First-principles data

Within WC, antifluorite Rb2S (Fm-3m) (remark: doubtful) is found to have a hole conductivity effective mass (directional harmonic mean) of 2.542 m0.
hexagonal TiB₂ was studied in PW91, where its volume per atom equals 9 A^3/atom. Experiment gives it a volume of 8.55 Å³/atom (diffraction).